HfSiO4 (space group Cmmm), (010) surface, 16.4 Å film; GGA-PBEsol; ionization potential 7.02 eV
alpha-cristobalite silicon(IV) oxide (001) surface (space group No. 92), t_film = 6.9 Å; HSE; ionization potential 9.15 eV; vs measured: SiO2 (amorphous): ionisation energy 9.4 eV
ordered Mg0.5Cd0.5S (11-20) surface (space group No. 156), t_film = 6.0 Å; r2SCAN+D4; ionization potential 6.43 eV
ordered Cd0.5Zn0.5S, (11-20) slab, thickness ≈ 8 Å, indices referred to the ordered cell; GGA-PBEsol; ionization potential 6.13 eV
ordered In0.5Sc0.5N (010) surface (space group No. 8), t_film = 8.9 Å; rev-vdW-DF2; ionization potential 4.72 eV
HfSnS4, sheet; GGA-PBEsol; ionization potential 6.60 eV
wurtzite cadmium(II) selenide (11-20) surface, t_film = 6.4 Å; GGA-PBE; ionization potential 5.81 eV; vs measured: CdSe (wurtzite, P63mc): ionisation energy 6.5 eV
ferroelectric LiTaO3 (space group R3c), (11-20) surface, 7.8 Å film; r²SCAN; ionization potential 7.33 eV
Al2CS (11-20) surface (space group No. 160), t_film = 10.4 Å; HSE; ionization potential 5.25 eV
β-trigermanium tetranitride (0001) surface, t_film = 4.6 Å; LDA; ionization potential 6.30 eV
GeSi3 (space group Pmn21), (100) surface, 3.9 Å film, hydrogen-capped; LDA; ionization potential 4.97 eV
magnesium tin nitride (11-20) surface (space group No. 160), t_film = 10.1 Å; GGA-PBE; ionization potential 4.87 eV
tetradymite-type Sb2SeTe2 (space group R-3m), sheet, 3 layers; revPBE+D3; ionization potential 4.61 eV
In2S2Se (100) surface (space group No. 5), t_film = 14.8 Å; GGA-PBE; ionization potential 5.92 eV
BiSbSeTe2 (space group No. 160), two-dimensional (2D) nanosheet, 1-layer; LDA (remark: doubtful); ionization potential 5.31 eV
ordered In0.5Al0.5Sb (11-20) surface (space group No. 156), t_film = 8.9 Å; HSE06@PBE; ionization potential 5.16 eV
BiSb3S2Te4, two-dimensional (2D) nanosheet; GGA-PBEsol; ionization potential 5.06 eV
BeSnAs2 (space group R3m), (11-20) surface, 7.9 Å film; LDA; ionization potential 5.07 eV
tungsten(IV) sulfide (space group No. 194), two-dimensional (2D) nanosheet, 1-layer; rVV10; ionization potential 5.85 eV; vs measured: WS2 (R3m): ionisation energy 5.74 eV (film, 1 layer)
ordered Mg0.5Zn0.5S (11-20) surface (space group No. 160), t_film = 3.9 Å; HSE06@PBE; ionization potential 7.21 eV
alpha-Ga2O3 (space group R-3c), (0001) surface, 4.5 Å film; HSE06@PBE; ionization potential 7.45 eV
ordered Sn0.25Si0.75 (110) surface (space group No. 12), H-passivated thin film, t = 3.9 Å; GGA-PBE; ionization potential 5.67 eV
bismuth oxyselenide (101) surface (space group No. 139), t_film = 3.7 Å; LAK; ionization potential 5.28 eV; vs measured: Bi2O2Se (I4/mmm): ionisation energy 5.1 eV (n-type, valence band level)
Ga2AlAsSb2 (010) surface (space group No. 44), t_film = 8.5 Å; HSE; ionization potential 5.08 eV